First-principles data

Task: estimate the r²SCAN result for the Al4GaPAs4 (1 0 0) surface (space group Imm2, orthorhombic) (6.0-Å-thick slab).
Answer: calculated energy band gap 0.7 eV

Task: estimate the r²SCAN result for a (001)-cut slab of Ni3Pt4Ta2 (film thickness ~8 Å, plane indexed on the ordered lattice, Cu replacing the outermost Ni atoms).
Answer: calculated energy band gap 0.0 eV

Q: What does mBEEF give for the PdRuO4 (0 1 0) surface (space group Cmmm, orthorhombic) (9.5-Å-thick slab)?
A: The calculated energy band gap is 0.0 eV.

Q: What does r2SCAN+rVV10 give for Mn2MgO8 (space group P-3m1, trigonal)?
A: The calculated energy band gap is 1.7 eV.

Q: What does r2SCAN+SOC give for the RhRuCaC2 (1 0 0) surface (space group I-4m2, tetragonal) (7.4-Å-thick slab)?
A: The calculated energy band gap is 0.0 eV.

Task: estimate the HSE result for the InPt2Ca (10-10) surface (space group P63/mmc, hexagonal) (7.9-Å-thick slab).
Answer: calculated energy band gap 0.0 eV

Task: estimate the HSE result for the Al3ZnPt4 (1 0 0) surface (space group I4/mmm, tetragonal) (6.0-Å-thick slab).
Answer: calculated energy band gap 0.0 eV

Task: estimate the HSE result for Pt6CaB2 (space group P6/mmm, hexagonal).
Answer: calculated energy band gap 0.0 eV

Q: What does r2SCAN+D3(BJ)-ATM+SOC give for the Al2PSb (11-20) surface (space group R3m, rhombohedral) (8.2-Å-thick slab)?
A: The calculated energy band gap is 1.1 eV.

Task: estimate the HSE result for the RhNbSb (1 1 0) surface (space group F-43m, cubic) (6.5-Å-thick slab).
Answer: calculated energy band gap 0.0 eV

Task: estimate the optB88-vdW result for the PtV2 (0 0 1) surface (space group Fmmm, orthorhombic) (11.7-Å-thick slab).
Answer: calculated energy band gap 0.0 eV

Experiment gives AgAlSe2 (I-42d) a band gap of 2.55 eV.
Task: estimate the GGA-PBEsol result for AgAlSe2 (space group Pna21).
Answer: calculated energy band gap 1.2 eV

Q: What does HSE give for Pt2CoSi3 (space group P21/m, monoclinic)?
A: The calculated energy band gap is 0.0 eV.

Q: What does TM give for SnHf3O8 (space group P-43m, cubic)?
A: The calculated energy band gap is 4.1 eV.

Task: estimate the GGA-PBEsol result for Al2IrCoO8 (space group Immm, orthorhombic).
Answer: calculated energy band gap 0.0 eV

When Al0.8Ga0.2Sb (alloy, F-43m) is measured, the band gap is 1.49 eV (300 K, cast ingot, p-type 8.6e17 to 2.8e18 cm-3, optical).
Q: What does r²SCAN give for the Al4GaSb5 (1 0 0) surface (space group I-4m2, tetragonal) (6.5-Å-thick slab)?
A: The calculated energy band gap is 0.3 eV.